Simulation summary

PBE+D3(BJ) predicts that trigonal Ga3 P2 Sb1 (space group P3m1, #156) has a volume per atom of 23 Å³ per atom.

DFT (PBEsol) predicts that La3YFe4O12 (space group Im-3m) (on the lattice of La3YAl4O12) has a magnetic moment per atom of 0.5 μ_B/atom.

optB88-vdW gives rhombohedral S1 Se1 Ta1 (space group R3m, #160) an enthalpy of formation of -1.1 eV atom⁻¹.

DFT-LDA gives rhombohedral ordered Sc₀.₅Ga₀.₅N (space group R3̄m, #166) a conduction-band effective mass of 0.49 mₑ.

DFT (PBEsol) predicts that tetragonal Co1 Fe3 Ni2 (space group P4/mmm, #123) has a mean density of states in a window of roughly ±0.2 eV centred on EF of 0.894 states/eV per atom, a DOS spin polarization near EF of -51.93 % and a maximum local spin moment of 2.641 μ_B.

GFN1-xTB (tight binding) gives trigonal ordered Si₀.₅Ge₀.₅ (space group P3m1, #156) a volume per atom of 23 Å³ per atom.

r2SCAN meta-GGA predicts that tetragonal C3 Nb1 Si2 (space group I4̄m2, #119) ([001] axis strained by -3%, remaining dimensions unchanged) has an average nearest-neighbor distance ⟨dNN⟩ of 1.914 Å, a shortest C–neighbor distance in the first coordination shell of 1.880 Å and a longest center-to-vertex distance in the C coordination polyhedron of 2.060 Å.

DFT (PBE) predicts that hexagonal GaN (gallium(III) nitride) (space group P6₃/mmc, #194) (remark: without LO-TO splitting) has an ω_max(Γ) of 641 cm-1. When GaN (F-43m) is measured, the highest zone-centre phonon is 552 cm⁻¹.

HSE06@PBE gives tetragonal Sr₂GaTaO₆ (strontium gallium tantalate) (space group I4/m, #87) a calculated Eg (direct) of 5.922 eV.

r2SCAN meta-GGA gives trigonal Al3 As2 Sb1 (space group P3m1, #156) ((0001) plane strained biaxially by -1%) (remark: doubtful) a conduction-band effective mass of 0.41 mₑ.

PET-OMat-S+D3(BJ) (machine-learned potential) predicts that cubic ordered Mg₀.₇₅Zn₀.₂₅Te (space group P4̄3m, #215) ((111) plane strained biaxially by -2%) has a ΔE vs. the undeformed cell of 5.496 meV per atom and a mean in-plane stress (negative in compression) of -1.411 GPa.

DFT (PBEsol) predicts that orthorhombic ordered Sn₀.₅Ge₀.₅O₂ (space group Cmmm, #65) ((001) plane strained biaxially by +1%) (remark: doubtful) has a low-frequency dielectric constant of 14.

DFT-LDA predicts that trigonal Co2 Ni3 Pd1 (space group P3m1, #156) ((0001) plane strained biaxially by -3%) has a mean density of states in a window of roughly ±0.2 eV centred on EF of 1.154 states/eV per atom, a DOS spin polarization near EF of -69.86 % and a maximum local spin moment of 1.672 μ_B.

r2SCAN meta-GGA gives PbSnSTe (space group R3m) (-1.2% biaxial strain in the (11-20) plane) a calculated band-gap energy of 0.4 eV.

GW (G0W0@PBE) predicts that BN (space group Fmm2) (+1.5% biaxial strain in the (010) plane) has a calculated band-gap energy of 4.8 eV. As measured, unstrained BN (hexagonal, P63/mmc) has a band gap of 6.4 eV (approximate).

DFT-LDA gives HfVCl8 (space group P2) a magnetic moment per atom of 0.1 μ_B/atom.